First-principles data

With revPBE+D3, we obtain for delafossite palladium cobaltate (R$\bar{3}$m, no. 166) a shear modulus of a randomly oriented polycrystal of 87.1 GPa, an E$_{iso}$ of 230 GPa, an aggregate Poisson's ratio of 0.320, a single-crystal elastic constant C11 of 320 GPa, a single-crystal elastic constant C12 of 122 GPa and a single-crystal elastic constant C13 of 136 GPa.

Calculations on hcp hafnium with r²SCAN+D4 yield a shear modulus of a randomly oriented polycrystal of 62.3 GPa, an E$_{iso}$ of 157 GPa, an aggregate Poisson's ratio of 0.264, a single-crystal elastic constant C11 of 194 GPa, a single-crystal elastic constant C12 of 72.9 GPa and a single-crystal elastic constant C13 of 65.9 GPa. Experiment gives Hf (P63/mmc) a shear modulus of 56 GPa (hcp, polycrystal, 298 K), a Young's modulus of 142.9 GPa (Voigt-Reuss-Hill average from elastic constants), a Poisson's ratio of 0.289 (hcp), a C11 of 181 GPa (experimental value quoted from Landolt-Börnstein), a C12 of 77.2 GPa (α, hcp, single crystal, 298 K, adiabatic) and a C13 of 66.1 GPa (single crystal, 298 K).